Calculated properties

With DFT (PBE), we obtain for the indium gallium copper oxide InGaCuO4 (R3m, rhombohedral) a mass per unit volume of 6.156 g/cm³, a nearest-neighbor distance averaged over all atoms of 1.995 Å, a length of lattice vector a of 3.426 Å, a c-axis length of 24.84 Å and an average of the 4 shortest interatomic distances from the Cu site of 2.000 Å.
With DFT (r2SCAN), we obtain for rock-salt VC (Fm-3m, cubic) ((001) in-plane biaxial strain of +2%) a mass per unit volume of 5.679 g/cm³, a nearest-neighbor distance averaged over all atoms of 2.056 Å, a minimum first-shell coordination distance d_min of C of 2.056 Å, a longest C bond length in the first coordination shell of 2.116 Å and an out-of-plane strain ε⊥ for the (001) orientation of -0.862 %. Experimentally, unstrained VC (cubic, Fm-3m) has a density of 5.71 g/cm³ (theoretical density).
Calculations on the calcium aluminum hafnium oxide CaAl2HfO6 (R32, rhombohedral) with DFT (r2SCAN) yield a mass per unit volume of 6.260 g/cm³, a nearest-neighbor distance averaged over all atoms of 1.930 Å, a length of lattice vector a of 5.199 Å, a c-axis length of 12.53 Å and an average of the 12 shortest interatomic distances from the Ca site of 2.616 Å.
Calculations on the silver indium gallium antimonide Ag3In3GaSb (Pm, monoclinic) with DFT (r2SCAN) yield a mass per unit volume of 7.771 g/cm³, a nearest-neighbor distance averaged over all atoms of 2.795 Å, a length of lattice vector a of 5.676 Å, a unit-cell edge length b of 4.391 Å, a c-axis length of 7.371 Å and a lattice parameter β (conventional cell) of 91.36 deg.
With rev-vdW-DF2, we obtain for the nickel chloride NiCl2 (Fm-3m, cubic) a mass per unit volume of 3.902 g/cm³, a nearest-neighbor distance averaged over all atoms of 2.616 Å, a length of lattice vector a of 6.042 Å and a closest interatomic contact involving nickel of 2.616 Å. In experiments on NiCl2 (R-3m), the density is 3.6 g/cm³.
Calculations on the Eu-Mg-Bi compound EuMg2Bi2 (P-3m1, trigonal) with DFT (PBEsol) yield a mass per unit volume of 6.833 g/cm³, a nearest-neighbor distance averaged over all atoms of 2.997 Å, a length of lattice vector a of 4.765 Å, a c-axis length of 7.644 Å and an average of the 6 shortest interatomic distances from the Eu site of 3.316 Å. Measurements on it find a = 4.77, c = 7.846 Å (single crystal, single-crystal X-ray diffraction at 200 K).
Calculations on AlGa4 (P4/nbm) with DFT (PBEsol) yield a mass per unit volume of 5.559 g/cm³, a length of lattice vector a of 5.598 Å, a c-axis length of 5.832 Å and an average of the 8 shortest interatomic distances from the Al site of 2.687 Å.
With DFT (PBEsol), we obtain for Ba1 Cd1 Cl2 F2 (R-3m, rhombohedral) a mass per unit volume of 4.165 g/cm³, a nearest-neighbor distance averaged over all atoms of 2.454 Å, a length of lattice vector a of 4.968 Å, a c-axis length of 20.07 Å and an average of the 2 shortest interatomic distances from the Cd site of 2.360 Å.